Calculated properties

PBEsol predicts that In₄NAs₃ [Amm2] ((001)-plane biaxial strain: -1.5%) (remark: without LO-TO splitting) has a highest Γ-point phonon frequency of 436 cm^-1.

PBEsol predicts that Ni₂Al [I4/mcm] (P = 8 GPa) (remark: without LO-TO splitting) has a highest Γ-point phonon frequency of 580 cm^-1.

LDA gives Zn₂GaAl [C2/m] (remark: without LO-TO splitting) a highest Γ-point phonon frequency of 276 cm^-1.

PET-OMat-S (machine-learned potential) predicts that CuIr₃ [Cmmm] (uniaxial strain ∥ [100]: +1.2%) (remark: without LO-TO splitting) has a highest Γ-point phonon frequency of 209 cm^-1.

r2SCAN gives GaB₂P₂Sb [P3m1] (P = 10 GPa) (remark: without LO-TO splitting) a highest Γ-point phonon frequency of 792 cm^-1.

PBEsol predicts that GaSc₂BP₄ [Pm] (remark: without LO-TO splitting) has a highest Γ-point phonon frequency of 660 cm^-1.

r2SCAN predicts that Sr₂Mg₂Pt₂Si₃Ge [C2] (remark: without LO-TO splitting) has a highest Γ-point phonon frequency of 372 cm^-1.

PET-OMat-S (machine-learned potential) gives Mg₂Rh₃In [Cmmm] (remark: without LO-TO splitting) a highest Γ-point phonon frequency of 293 cm^-1.

r2SCAN predicts that Mg₅STe₄ [I4̄m2] (remark: without LO-TO splitting) has a highest Γ-point phonon frequency of 317 cm^-1.

HSE06 predicts that CsBr [P63/mmc] (on the lattice of CsI) (remark: without LO-TO splitting) has a highest Γ-point phonon frequency of 66 cm^-1. In experiments on unstrained CsBr (Pm-3m), the highest zone-centre phonon is 76.39 cm⁻¹ (measured phonon dispersion).

PBEsol predicts that PtCuAgSb [F-43m] (remark: without LO-TO splitting) has a highest Γ-point phonon frequency of 141 cm^-1.

HSE06 predicts that SrAg₄ [I4/mmm] (remark: without LO-TO splitting) has a highest Γ-point phonon frequency of 172 cm^-1.

PBEsol gives Al₂Ga₂SbAs₃ [Pmm2] (remark: without LO-TO splitting) a highest Γ-point phonon frequency of 368 cm^-1.

PET-OMat-S+D3(BJ) (machine-learned potential) predicts that stannic fluoride [I4̄3m] (P = 6 GPa) (remark: without LO-TO splitting) has a highest Γ-point phonon frequency of 586 cm^-1.

MACE-MPA-0 (machine-learned potential) predicts that InGaNAs [R3m] (remark: without LO-TO splitting) has a highest Γ-point phonon frequency of 472 cm^-1.

PBEsol predicts that Ta₂ZrC₂Si [I4mm] (remark: without LO-TO splitting) has a highest Γ-point phonon frequency of 643 cm^-1.

PBEsol gives BaAgGa₃ [I4mm] (remark: without LO-TO splitting) a highest Γ-point phonon frequency of 173 cm^-1.

PBEsol predicts that BeZnTe2 [P-4m2] (+1.5% uniaxial strain along [001], other dimensions held) (remark: without LO-TO splitting) has a highest Γ-point phonon frequency of 471 cm^-1.

PET-OMAD-S (machine-learned potential) predicts that CdPbAs₂ [P4̄m2] (remark: without LO-TO splitting) has a highest Γ-point phonon frequency of 199 cm^-1.

PET-OMAD-S (machine-learned potential) predicts that Y₃Ru₂Au [P4/mmm] (uniaxial strain ∥ [100]: +3%) (remark: without LO-TO splitting) has a highest Γ-point phonon frequency of 214 cm^-1.

PBEsol predicts that Sn4PbGeSi2 [Cm] (+3% biaxial strain in the (001) plane, other dimensions held) (remark: without LO-TO splitting) has a highest Γ-point phonon frequency of 325 cm^-1.

PBEsol predicts that SrZrSO₆ [P312] (remark: without LO-TO splitting) has a highest Γ-point phonon frequency of 738 cm^-1.

PBEsol predicts that delafossite copper indium oxide [R3̄m] (uniaxial strain ∥ [112̄0]: -0.75%) (remark: without LO-TO splitting) has a highest Γ-point phonon frequency of 657 cm^-1. In the lab, unstrained CuInO2 (3-layer polytype, R-3m) shows a highest zone-centre phonon of 678 cm⁻¹ (powder, Raman).

WC predicts that ditungsten nitride [P6₃/mmc] (remark: without LO-TO splitting) has a highest Γ-point phonon frequency of 575 cm^-1.